PET-OMat-S (machine-learned potential) predicts that Ag1 Al1 (No. 166) has a volume of 16.9 Å³ per atom. r2SCAN+D3(BJ) gives a sheet of Sn2S2SeTe (Cm) (1 layer) a calculated band gap of 0.00 eV. DFT (PBE) predicts that a V_{Sb}^{0} center in Al1 As2 Ga2 Sb1 (No. 44) (30-atom cell, from the pure elements) has a defect formation energy of 2.40 eV. PET-OMAD-S+D3(BJ) (machine-learned potential) gives Cs2Pb2Br3Cl3 (Fmmm) a Voigt–Reuss–Hill shear modulus of 8.76 GPa, an isotropic Young's modulus in the Voigt–Reuss–Hill (VRH) scheme of 23.46 GPa and a frequency of the highest optical mode at Γ in the computed cell of 259.3 cm-1. rev-vdW-DF2 gives the Ge1 N4 Si2 (010) surface (No. 11) (5.9 Å film) (remark: doubtful: it includes the strain energy of another functional's geometry) a γ_surf of 2.61 J m⁻². DFT-LDA predicts that Pt (No. 166) (under +2.4% of biaxial strain in the (111) plane) has a D(E) averaged from about 0.4 eV below to about 0.4 eV above EF of 1.476 states/eV per atom. DFT (r2SCAN) gives the (11-20) surface of Ni3CuSn2 (P-6m2) (4.3 Å film) (remark: doubtful) a D(E) averaged from about 0.2 eV below to about 0.2 eV above EF of 0.703 states/eV per atom. DFT-LDA predicts that ordered HfTe0.5Se1.5 (No. 164) has a D(E) averaged from about 0.4 eV below to about 0.4 eV above EF of 0.164 states/eV per atom. MACE-MPA-0 (machine-learned potential) gives Si substituting for Al (site 2 of 2) in InGaAl2O6 (R3) (1 in 8) an energy of substitution of 1.83 eV. PET-OMat-S (machine-learned potential) gives a V_{In}^{0} center in In1 Li1 Te2 (No. 156) (36-atom cell, from the pure elements) a defect formation energy of 1.77 eV. DFT-LDA predicts that Al3 In2 N6 Sc1 (No. 156) (remark: doubtful: it includes the strain energy of another functional's geometry) has a mixing energy relative to InAlN2 and ScAlN2 in the P3m1 structure of 4.558 meV per atom. rSCAN gives Na2LiGa3S3Se3 (P31m) (remark: doubtful: it includes the strain energy of another functional's geometry) a ΔEf of -0.93 eV atom⁻¹. DFT (PBEsol) predicts that the C2 Ge3 Si3 Sn2 (11-20) surface (No. 160) (7.5 Å film) has a D(E) averaged from about 0.2 eV below to about 0.2 eV above EF of 0.317 states/eV per atom. Stillinger-Weber (force field) gives Cd3HgZn4Se8 (R3m) a Debye characteristic temperature from elastic data of 247.4 K. HSEsol predicts that a F_{O} center (1-fold site) in O6 Pb1 Sn1 Ti2 (No. 99) (16.7% F) has a calculated ε(lowest unoccupied) − ε(highest occupied) of 1.465 eV, a total spin magnetic moment of the cell of 0.990 Bohr magnetons and a largest local spin magnetic moment μ_spin of 0.892 Bohr magnetons. DFT (PBE) gives the Cs1 K1 Te3 (110) surface (No. 36) (20.8 Å film) a mean distance to the closest neighbouring atom of 3.183 Å, a vertical distance between the film's topmost and bottommost nuclei of 20.12 Å and a minimum atomic pair distance r_min of 2.790 Å. DFT (PBEsol) predicts that a neutral Te interstitial in Cd6S3Se2Te (Cm) (36-atom cell, from the pure elements) has a defect formation energy of 1.90 eV. Measurements on SiO2 (phase not stated) find an electron affinity of 0.9 eV. HSE06@PBE gives the α-quartz SiO2 (0001) surface (7.3 Å film) a CBM depth below vacuum of 4.33 eV. DFT (PBE) predicts that Ni2GaAs (Pmn21) has a volume of 13.8 Å³ per atom. SCAN gives C1 Ge1 Si2 (No. 160) a D(E) averaged from about 0.4 eV below to about 0.4 eV above EF of 0.180 states/eV per atom. In experiments on In2 Te3 (R-3m), a = 4.27, c = 29.65 Å (tetradymite type, high-pressure phase). In experiments on In2 Te3 (F-43m), the density is 5.798 g/cm³ (X-ray). PBE+D3(BJ) gives In2 Te3 (No. 166) a length of lattice vector a of 4.273 Å, a cell length c of 28.14 Å, a calculated density of 6.854 g/cm^3, a mean distance to the closest neighbouring atom of 2.942 Å and an average spacing between adjacent layers of 9.382 Å. DFT (PBEsol) predicts that a Te_{Ir}^{0} center (site 1 of 3) in Ir3 Se4 Te4 (No. 2) (33-atom cell, from the pure elements) has a defect formation energy of 1.81 eV. SevenNet-l3i5 (machine-learned potential) gives the wurtzite InSb (11-20) surface (4.7 Å film) a γ_surf of 0.26 J m⁻². In the lab, Al1 O3 Y1 (P63/mmc) shows a volume of 12.34 Å³/atom (diffraction). DFT (r2SCAN) predicts that Al1 O3 Y1 (No. 167) has a volume of 10.1 Å³ per atom.